First-principles data

LiNbO3-type MgTiO3 (R3c), Ga substituting for Ti, 1 in 8
functional: GGA-PBEsol
theoretical largest spacing between adjacent energy levels near the Fermi level: 3.386 eV
theoretical electronic gap between occupied and empty levels: 0.000 eV
experimental value: undoped MgTiO3 (geikielite, R-3): band gap = 3.7 eV

monoclinic MnC₆N₆H₈O₂ (C2/m)
functional: r²SCAN+rVV10
theoretical largest spacing between adjacent energy levels near the Fermi level: 3.001 eV
theoretical electronic gap between occupied and empty levels: 3.001 eV

trigonal MgCa₂BaSi₂O₈ (P-3), Ca-site Ag, 1/6 substitution
functional: HSE
theoretical largest spacing between adjacent energy levels near the Fermi level: 4.871 eV
theoretical electronic gap between occupied and empty levels: 1.028 eV
total magnetic moment per cell: 1 μB
maximum atom-resolved spin moment: 0.494 μB

rhombohedral potassium bismuth selenide (KBiSe₂) (R3m)
functional: r²SCAN0
theoretical largest spacing between adjacent energy levels near the Fermi level: 2.545 eV
theoretical electronic gap between occupied and empty levels: 2.545 eV
experimental value: KBiSe2 (R-3m): band gap = 1.09 eV (powder, diffuse reflectance)

trigonal Pt₂SnSSe₅ (P3m1)
functional: HISS
theoretical largest spacing between adjacent energy levels near the Fermi level: 0.733 eV
theoretical electronic gap between occupied and empty levels: 0.733 eV

BaTiO3 (C2221), Rb substituting for Ba (site 2 of 2), 1 in 6
functional: GW (G0W0 from r²SCAN)
remark: doubtful
theoretical largest spacing between adjacent energy levels near the Fermi level: 1.879 eV
experimental value: undoped BaTiO3 (tetragonal, P4mm): band gap = 3.3 eV

ordered inverse spinel TiMg₂O₄, Ti-site Mo, 1/4 substitution
functional: DFT-LDA
theoretical largest spacing between adjacent energy levels near the Fermi level: 2.613 eV
theoretical electronic gap between occupied and empty levels: 0.000 eV

monoclinic lanthanum copper sulfide (LaCuS₂) (P2₁/c), Cu-site Cd, with 25% cadmium
functional: GGA-PBEsol
theoretical largest spacing between adjacent energy levels near the Fermi level: 0.534 eV
theoretical electronic gap between occupied and empty levels: 0.000 eV

cubic ordered Sc₂Cd₀.₅Zn₀.₅O₄ (F-43m), neutral Zn-on-Sc antisite defect, supercell of 28 atoms
functional: HSE
theoretical largest spacing between adjacent energy levels near the Fermi level: 3.772 eV
theoretical electronic gap between occupied and empty levels: 0.096 eV
total magnetic moment per cell: 1 μB
maximum atom-resolved spin moment: 0.236 μB

alpha-SnSe, Sn-site Al, 1/16 substitution
functional: HSE
theoretical largest spacing between adjacent energy levels near the Fermi level: 0.797 eV
theoretical electronic gap between occupied and empty levels: 0.000 eV
experimental value: undoped SnSe (Pnma): band gap = 0.9 eV (indirect)

SrP (P-62m), Te substituting for P (site 1 of 2), 1 in 18
functional: r²SCAN+D4
remark: doubtful: a missing or small moment may come from starting with too little spin, or none
theoretical largest spacing between adjacent energy levels near the Fermi level: 0.431 eV
theoretical electronic gap between occupied and empty levels: 0.000 eV

cubic lead mercury telluride (PbHg₃Te₄) (P-43m)
functional: HSE
remark: doubtful
theoretical largest spacing between adjacent energy levels near the Fermi level: 0.504 eV
theoretical electronic gap between occupied and empty levels: 0.504 eV